Q: What does GFN1-xTB (tight binding) give for Ge3Si2 in R3m (remark: doubtful: the gap is so narrow that the bands may be inverted)?
A: The mean electron effective mass is 0.31 electron masses.

Q: What does PBE+D3(BJ) give for MoSSe in No. 186 ([1$\bar{1}$00] axis strained uniaxially by -0.8%) (remark: doubtful)?
A: The mean electron effective mass is 0.53 electron masses.

Task: estimate the DFT-PBEsol result for BaCaTi2O6 in Fm-3m.
Answer: volume 12.0 Å³ per atom

Task: estimate the MACE-MPA-0 (machine-learned potential) result for ordered SrSe$_{0.25}$S$_{0.75}$ in No. 221.
Answer: formation energy -2.12 eV per atom

Task: estimate the AM05 result for LaSnScTiO$_6$ in No. 216 (lattice parameters set to LaSnAlTiO$_6$ values) (remark: doubtful).
Answer: hole mass (harmonic mean over directions) 0.807 m_e

Task: estimate the Stillinger-Weber (force field) result for ordered Cd$_{0.25}$Hg$_{0.75}$Te in No. 115 (strained +1.5% in shear between [100] and [001]).
Answer: lowest optical phonon at the zone centre (negative if imaginary) 37.23 cm⁻¹

Q: What does DFT (LDA) give for MnFeGe$_2$ in No. 191?
A: The density of states within about 0.4 eV of the Fermi level is 0.937 states/eV per atom, the spin polarisation near the Fermi level is -12.33 % and the largest spin moment on one atom is 1.358 μB.

Q: What does rigid-ion Morse (force field) give for CuScO2 in P-6m2 (at 5 GPa)?
A: The volume is 10.8 Å³ per atom.
Measurements on CuScO2 (P63/mmc) at ambient pressure find a volume of 12.74 Å³/atom (290 K, diffraction).

Q: What does DFT (LDA) give for cubic SrRuO$_3$ (remark: not the ground state)?
A: The net magnetic moment is 0.23 μB per atom.
Experimentally, SrRuO3 (orthorhombic perovskite, Pnma) has a saturation moment per atom of 0.28 μB.

Task: estimate the DFT-PBEsol result for ordered GaSe$_{0.25}$S$_{0.75}$ in No. 6.
Answer: bulk modulus 27 GPa

Q: What does DFT-HSE06 give for ordered Sc$_{0.25}$Ga$_{0.25}$Al$_{0.5}$N in No. 99?
A: The computed band gap is 1.93 eV.

Q: What does DFT-PBE give for LuTaO4 in Pnc2?
A: The density is 9.050 g/cm³ and the mean distance to the nearest neighbour is 1.969 Å.
Experiment gives LuTaO4 (phase not stated) a density of 9.75 g/cm³.